Computed values

SrCrF4 (#140) by r2SCAN+U => volume 14.7 A^3/atom; vs measured: volume 14.64 Å³/atom (diffraction)
ScNi2B2 (#65) by r2SCAN => net spin moment 0.00 μB/atom
Lu5Hf2Bi5 (P4/mmm) by r2SCAN => volume 27.6 A^3/atom
H2SiO2 (#178) by G0W0 with the Bethe-Salpeter equation (from r2SCAN) => calculated E_g^opt (G0W0+BSE) 9.26 eV, lowest G₀W₀-BSE excitation energy at Q = 0 9.26 eV, calculated excitonic binding energy entering the optical bandgap 1.84 eV